Computed values

- AgAlHfNi in P63mc, with the lattice vectors of HfPdNiAl: HSE12s calculated band gap 0.00 eV
- MgS3TeZn3 in P3m1, with the lattice vectors of CdZn3S3Te: HISS+SOC calculated band gap 0.98 eV
- N3V2Zr in P4/mmm: r2SCAN+rVV10 calculated band gap 0.00 eV
- Sr2Cd3O5 in Cmmm: r²SCAN calculated band gap 0.00 eV
- LiCeS2 in R-3m: HSE (remark: doubtful) calculated band gap 2.72 eV
- SiTe8V4 in F-43m: HSE calculated band gap 0.00 eV
- GeO7Sc2Si in Cm, biaxially strained by -2.25% in the (001) plane, cell otherwise fixed: MN12-SX calculated band gap 6.92 eV
- ideal beta-cristobalite GaO4P: WC calculated band gap 4.02 eV [experimental value: GaO4P (P3121): band gap = 7.1 eV]